Simulation summary

Task: estimate the PBEsol result for ordered Hg0.5Zn0.5S0.5Te0.5 (space group P3m1) (remark: without LO-TO splitting).
Answer: ω_max(Γ) 260 cm^-1

Task: estimate the AM05 result for CsCl-type MgRh (space group Pm-3m) (remark: without LO-TO splitting).
Answer: ω_max(Γ) 288 cm^-1

Task: estimate the PBEsol result for Sc2Te3 (space group C2/c) (remark: without LO-TO splitting).
Answer: ω_max(Γ) 229 cm^-1

Task: estimate the SevenNet-l3i5 (machine-learned potential) result for ordered Ta0.5Nb0.5C (space group P-6m2) (-0.8% biaxial strain in the (0001) plane) (remark: without LO-TO splitting).
Answer: ω_max(Γ) 657 cm^-1

Q: What does LDA give for Si2CGe (space group I-42d) (+2% biaxial strain in the (001) plane) (remark: without LO-TO splitting)?
A: The ω_max(Γ) is 697 cm^-1.

Task: estimate the EAM (force field) result for Co6PtNi (space group P-6m2) (remark: without LO-TO splitting).
Answer: ω_max(Γ) 311 cm^-1

Q: What does PET-OMat-S (machine-learned potential) give for Sc2CoSiP4 (space group P-6m2) (remark: without LO-TO splitting)?
A: The ω_max(Γ) is 504 cm^-1.

Task: estimate the PBE result for ordered In0.5Ga0.5P0.5As0.5 (space group Pmm2) (+1% biaxial strain in the (100) plane, other dimensions held) (remark: without LO-TO splitting).
Answer: ω_max(Γ) 299 cm^-1

Q: What does PBE give for CoPt (space group Pm-3m) (remark: without LO-TO splitting)?
A: The ω_max(Γ) is 197 cm^-1.

Q: What does CHGNet 0.3.0 (machine-learned potential) give for RuIr (space group P-6m2) (-2.4% biaxial strain in the (0001) plane) (remark: without LO-TO splitting)?
A: The ω_max(Γ) is 160 cm^-1.

Q: What does PET-OMat-S (machine-learned potential) give for cubic BaTiO3 (space group Pm-3m) (-1% biaxial strain in the (001) plane) (remark: without LO-TO splitting)?
A: The ω_max(Γ) is 463 cm^-1.
In the lab, unstrained BaTiO3 (P4mm) shows a highest zone-centre phonon of 515 cm⁻¹ (single crystal, Raman).

Q: What does PET-OMat-S (machine-learned potential) give for Al5Sb3As2 (space group I-4m2) (remark: without LO-TO splitting)?
A: The ω_max(Γ) is 348 cm^-1.

Q: What does PET-OMat-S (machine-learned potential) give for a sheet of P (+1.6% uniaxial strain along a shortest lattice vector) (remark: without LO-TO splitting)?
A: The ω_max(Γ) is 450 cm^-1.

Task: estimate the MACE-MPA-0 (machine-learned potential) result for Sr2NbTiO6 (space group P4/mmm) (remark: without LO-TO splitting).
Answer: ω_max(Γ) 562 cm^-1

Q: What does SevenNet-0 (machine-learned potential) give for NaZnSn (space group P63/mmc) (remark: doubtful: it relaxed to a cell whose proportions differ from the given one's by over 8%; without LO-TO splitting)?
A: The ω_max(Γ) is 190 cm^-1.

Task: estimate the PET-OMat-S+D3(BJ) (machine-learned potential) result for AuInCl4 (space group R-3m) (remark: without LO-TO splitting).
Answer: ω_max(Γ) 414 cm^-1

Task: estimate the MACE-MPA-0 (machine-learned potential) result for WRe (space group Pm-3m) (remark: without LO-TO splitting).
Answer: ω_max(Γ) 97 cm^-1

Q: What does MACE-MPA-0 (machine-learned potential) give for ScBiAl2O6 (space group R32) (remark: without LO-TO splitting)?
A: The ω_max(Γ) is 732 cm^-1.

Task: estimate the SevenNet-l3i5 (machine-learned potential) result for TmAg2B2C (space group I4/mmm) (remark: without LO-TO splitting).
Answer: ω_max(Γ) 1631 cm^-1

Task: estimate the r2SCAN result for Si4C3Ge (space group P-43m) (remark: without LO-TO splitting).
Answer: ω_max(Γ) 665 cm^-1

Q: What does PBE give for Li2ClF (space group P4/mmm) (-1.5% uniaxial strain along [100]) (remark: without LO-TO splitting)?
A: The ω_max(Γ) is 466 cm^-1.

Task: estimate the PBEsol+D3(BJ) result for cubic diamond (C) (+1% biaxial strain in the (001) plane) (remark: without LO-TO splitting).
Answer: ω_max(Γ) 1304 cm^-1
Experimentally, unstrained C (diamond, Fd-3m) has a highest zone-centre phonon of 1332 cm⁻¹ (single crystal, T2g, Raman).

Task: estimate the PBEsol result for InSb (remark: without LO-TO splitting).
Answer: ω_max(Γ) 175 cm^-1
Experiment gives it a highest zone-centre phonon of 179.5 cm⁻¹ (300 K, THz-TDS and far-FTIR reflectivity).

Task: estimate the MACE-MPA-0 (machine-learned potential) result for Zn3Ga2O6 (space group R3m) (remark: without LO-TO splitting).
Answer: ω_max(Γ) 614 cm^-1

Q: What does PBEsol+D3(BJ) give for Cd2TeSe (space group P-4m2) (-4.5% biaxial strain in the (001) plane) (remark: without LO-TO splitting)?
A: The ω_max(Γ) is 194 cm^-1.

Q: What does PBE+D4 give for HgZn3S2Se2 (space group P3m1) (remark: without LO-TO splitting)?
A: The ω_max(Γ) is 325 cm^-1.

Q: What does PBE give for Ga3NSb2 (space group Imm2) (remark: without LO-TO splitting)?
A: The ω_max(Γ) is 548 cm^-1.

Task: estimate the GFN1-xTB (tight binding) result for Ga5ScN6 (space group Cm) (remark: without LO-TO splitting).
Answer: ω_max(Γ) 571 cm^-1

Task: estimate the PBEsol result for CsHgSe (space group Cmcm) (remark: without LO-TO splitting).
Answer: ω_max(Γ) 147 cm^-1

Task: estimate the PET-MAD-S 1.6 (machine-learned potential) result for HfSiC2 (space group P63mc) (remark: without LO-TO splitting).
Answer: ω_max(Γ) 872 cm^-1

Task: estimate the PBE result for Ni3Si (space group Pm-3m) (on the lattice of Ni3Ge) (remark: without LO-TO splitting).
Answer: ω_max(Γ) 276 cm^-1

Task: estimate the LDA result for InP (+2% biaxial strain in the (001) plane, other dimensions held) (remark: without LO-TO splitting).
Answer: ω_max(Γ) 292 cm^-1
Measurements on unstrained InP (zinc blende (B3), F-43m) find a highest zone-centre phonon of 306.9 cm⁻¹ (confocal micro-Raman).